Calculations on Nb3Sb (space group Pm-3n) (+1% biaxial strain in the (111) plane) with r²SCAN yield a calculated band gap E$_{g}$ of 0.00 eV. As measured, unstrained Nb3Sb (Pm-3n) has a band gap of 0 eV (a metal, no gap).
Calculations on LiBS$_{2}$ (space group P3m1, trigonal) with GW (G₀W₀@PBE) (remark: doubtful: the k-points may have missed a band edge, or a crossing of bands) yield a calculated band gap E$_{g}$ of 1.94 eV.
Calculations on B$_{2}$AlAs$_{3}$ (space group P3m1, trigonal) with HSE06 yield a calculated band gap E$_{g}$ of 0.55 eV.
With LDA, we obtain for Ir3Si (space group Pm-3m) (on the lattice of Ni3Si) a calculated band gap E$_{g}$ of 0.00 eV.
Calculations on ordered InP$_{0.5}$As$_{0.5}$ (space group P-4m2, tetragonal) (under +6.75% shear between [001] and [100]) with HSE06 (remark: doubtful: the step to a band edge, which was taken from another method's bands, may not hold here) yield a calculated band gap E$_{g}$ of 0.30 eV.
Calculations on cuprite Cu$_{2}$O with GW (G₀W₀@PBEsol) yield a calculated band gap E$_{g}$ of 1.31 eV. As measured, it has a band gap of 2.1 eV (cuprite).
With PBE+D3(BJ), we obtain for CaZn$_{4}$Cu (space group Cmmm, orthorhombic) (+1.5% (001) biaxial strain, out-of-plane dimension fixed) a calculated band gap E$_{g}$ of 0.00 eV.
With HSE06@PBE, we obtain for BaCaF2Cl2 (space group P4mm) (+1.6% uniaxial strain along [001], other dimensions held) a calculated band gap E$_{g}$ of 6.50 eV.